crystal; space group; case; theory; remark; result; experiment
Co3PtTe4; P2/m, No. 10; -; DFT-PBE; -; "mean density of states in a window of roughly ±0.2 eV centred on E_F 0.855 states/eV per atom; DOS spin polarization near E_F -4.88 %; largest local magnetic moment (spin contribution) 0.708 μB"; -
AlInGa2O6; P-3m1; +1% biaxial strain in the (0001) plane; PET-MAD-S 1.6 (machine-learned potential); -; V/N 10.8 A^3/atom; -
ordered SnPb3Se2.5Te1.5; Pm, No. 6; -; rVV10; doubtful: the gap is so narrow that the bands may be inverted; orientationally averaged effective hole mass (harmonic average) 0.116 mₑ; -
NiWO4; P2/c; spins ferromagnetic; DFT-PBEsol; -; V/N 10.4 A^3/atom; NiWO4 (P2/c): volume = 10.65 Å³/atom (diffraction)
2H-molybdenum(IV) telluride; -; ε_[1-100] = +1.2%, uniaxial; r²SCAN+rVV10; doubtful; m_e* 0.52 mₑ; -
KTaS3; R3m; at 4 GPa; PET-OMAD-S (machine-learned potential); doubtful; V/N 21.3 A^3/atom; -
Cs3BrI2; I4/mmm; -2.25% biaxial strain in the (001) plane; DFT (r2SCAN); -; V/N 53.8 A^3/atom; -
Hf3Ta2NbC6; C2/m, No. 12; biaxial ε_∥ = +1%, (001) plane; PET-MAD-S 1.6 (machine-learned potential); -; "strain energy 3.213 meV/atom; mean in-plane stress (negative in compression) 4.376 GPa"; -
ordered Al0.5In0.5P0.5As0.5; R3m, No. 160; biaxial ε_∥ = +0.8%, (11-20) plane; DFT (LDA); doubtful: it includes the strain energy of another functional's geometry; strain energy 8.125 meV/atom; -
Na6SbBi; P-6m2, No. 187; -; PET-MAD-S 1.6 (machine-learned potential); without LO-TO splitting; maximum zone-center phonon frequency (no LO-TO splitting) 199 cm⁻¹; -
In3AlAs4; P3m1; -; DFT (LDA); doubtful: the gap is so narrow that the bands may be crossed or inverted; calculated direct gap E_g,dir 0.082 eV; -
Ti3MoS8; P-6m2, No. 187; ε_[11-20] = +0.8%, uniaxial; GFN1-xTB (tight binding); -; "mean density of states in a window of roughly ±0.4 eV centred on E_F 0.540 states/eV per atom; strain energy 0.460 meV/atom; σ_uniaxial (tensile > 0) 0.873 GPa"; -
Ta2Mo2S5Se3; Pm; -; PBE+D3(BJ); -; E_f -0.94 eV atom⁻¹; -
LaCeBr6; P-6, No. 174; ε_[11-20] = -2%, uniaxial; DFT-PBE; -; V/N 31.7 A^3/atom; -
CdCl2 (cadmium(II) chloride); R-3m, No. 166; +3% [1-100]/[0001] shear strain; r²SCAN+D3(BJ); without LO-TO splitting; maximum zone-center phonon frequency (no LO-TO splitting) 234 cm⁻¹; -
CaMg9Co2; P6/mmm; -; DFT-PBEsol; -; "cell length a 8.785 Å; length of lattice vector c 3.955 Å; density 2.367 g/cc; mean nearest-neighbour (NN) spacing 2.716 Å; shortest Mg–X distance (X in the first shell) 2.536 Å; d_max from Mg to its first coordination shell 3.256 Å"; -
KLaNBr; R3m; -0.8% biaxial strain in the (11-20) plane; AM05; -; "strain energy 0.752 meV/atom; mean in-plane stress (negative in compression) -0.615 GPa"; -
GeSc2Se2Te2; C2, No. 5; C2-ordered; AM05; doubtful: the gap is so narrow that the bands may be inverted; m_e* 0.48 mₑ; -
Ga3AlB2N6; Cm; at 12 GPa; DFT (r2SCAN); -; m_e* 0.44 mₑ; -
HfC (hafnium monocarbide); P63mc, No. 186; biaxial ε_∥ = -1%, (0001) plane; DFT-PBE; -; strain perpendicular to the (0001) plane 1.850 %; -
ordered In0.75Al0.25Sb0.5As0.5; C2, No. 5; -; DFT (r2SCAN); -; V/N 30.1 A^3/atom; -
WS2; -; sheet, +2% biaxial strain in its plane; DFT-PBEsol; -; valence band maximum below the vacuum level 5.70 eV; -
SrSiSb2; P3m1, No. 156; -; SCAN; -; "mean density of states in a window of roughly ±0.2 eV centred on E_F 0.846 states/eV per atom; average Fermi velocity 2.706 10⁵ m/s"; -
LiPb2O6I; Fm-3m; +3% biaxial strain in the (111) plane; DFT-PBE; -; m_e* 0.88 mₑ; -